Computed values

triclinic Ni2(BO3)(CO3) [P-1]; r2SCAN meta-GGA; atomic volume 8.6 Å³/atom
BaAgRuO5 [Imma]; r2SCAN meta-GGA; maximum atomic magnetic moment μ_max 1.25 μB; saturation magnetization 0.25 T; absolute DOS spin polarization at EF 23 %; ferromagnetic stabilization energy relative to the lowest competing magnetic order 20 meV per magnetic atom
Mn2Fe2O5 [Cmcm]; r²SCAN+U; ρ 5.37 g/cc; formation energy with respect to competing phases 55 meV/atom
tetragonal EuGa2H8 [I4/m]; r2SCAN meta-GGA; atomic volume 16.0 Å³/atom
triclinic CaBe2B2O6 [P1]; AFQMC on cohesion (with the RPA's size correction); AFQMC cohesive energy 6.32 eV/atom; correlation share of E_coh 27 %
rhombohedral BiOI [R-3m]; HSE06 hybrid DFT; calculated band-gap energy 2.43 eV; vs lab value: BiOI (P4/nmm): band gap 1.89 eV
cubic YCu3Al4O12 [Ia-3]; r2SCAN meta-GGA; ρ 4.51 g/cc; formation energy with respect to competing phases 362 meV/atom; cohesive energy per atom 5.25 eV/atom
orthorhombic Ge2VO6 [Pmn21]; r²SCAN+U; atomic volume 9.5 Å³/atom
monoclinic Rb2InH2(BH4) [P21/m]; r²SCANh; ΔHf -0.34 eV/atom
tetragonal ThSbTe [P4/nmm]; r²SCAN+rVV10; magnetization M 0.00 μB/atom
rhombohedral NaBe4As3 [R-3m]; GGA-PBE; atomic volume 16.2 Å³/atom
orthorhombic NaAgBi2Te4 [Imma]; HSE06 hybrid DFT; calculated lowest direct bandgap 1.22 eV
monoclinic V3F8 [C2/m]; r²SCANh; magnetization M 0.64 μB/atom
orthorhombic CaMn6Ga4Sn2 [Amm2]; r2SCAN meta-GGA; ΔHf -0.22 eV/atom
cubic Cs3SbO3 [P213]; HSEsol; calculated band-gap energy 4.16 eV
tetragonal ordered BeGe0.5Si0.5N2 [I-42m]; r²SCANh; calculated band-gap energy 4.58 eV
trigonal BeSbF5 [P-3m1]; r²SCAN+rVV10; ρ 3.40 g/cc; formation energy with respect to competing phases 140 meV/atom; cohesive energy per atom 4.39 eV/atom
Lu2ZnTiO6 [P21/c]; r²SCANh; calculated band-gap energy 4.43 eV
monoclinic BaFeO3 [Cm]; r²SCAN+U; atomic volume 13.4 Å³/atom; vs lab value: BaFeO3 (R3m): volume 13.08 Å³/atom (293 K, diffraction)
orthorhombic CsTaS3 [Cmc21]; GGA-PBE; ΔHf -1.18 eV/atom
trigonal KNaThF6 [P-3]; r2SCAN meta-GGA; atomic volume 14.4 Å³/atom; vs lab value: volume 15.10 Å³/atom (diffraction)
Ti3Co5B2 [P4/mbm]; GGA-PBE; ΔHf -0.56 eV/atom
CsCl-type LuPd; GGA-PBE; atomic volume 20.5 Å³/atom; vs lab value: volume 20.04 Å³/atom (diffraction)
tetragonal CsTaN2 [I-42d]; r2SCAN meta-GGA; ΔHf -1.13 eV/atom
ThPtAs [P63/mmc]; GGA-PBE; atomic volume 21.9 Å³/atom
monoclinic DyNiO3 [P21/c]; r²SCAN+U; ρ 8.47 g/cc; formation energy with respect to competing phases -25 meV/atom
monoclinic Ti3Mo2Mn10Al5 [C2/m]; r2SCAN meta-GGA; maximum atomic magnetic moment μ_max 3.17 μB; saturation magnetization 0.97 T; absolute DOS spin polarization at EF 8 %
(111) cubic YOs2 surface [Fd-3m]; r2SCAN meta-GGA; work function 2.66 eV
Na3U2Sb3 [P63/mcm]; GGA-PBE; maximum atomic magnetic moment μ_max 2.62 μB; saturation magnetization 0.29 T; absolute DOS spin polarization at EF 85 %; ferromagnetic stabilization energy relative to the lowest competing magnetic order 16 meV per magnetic atom
orthorhombic CsHg2AlS4 [C2221]; r2SCAN meta-GGA; atomic volume 26.4 Å³/atom
orthorhombic ordered Sr0.2Ca0.8O [Immm]; HSE06 hybrid DFT; magnetization M 0.00 μB/atom
rhombohedral LaYIr4 [R-3m]; r2SCAN meta-GGA; ρ 14.93 g/cc; formation energy with respect to competing phases 23 meV/atom; cohesive energy per atom 6.90 eV/atom; DOS(EF) 0.39 per eV per atom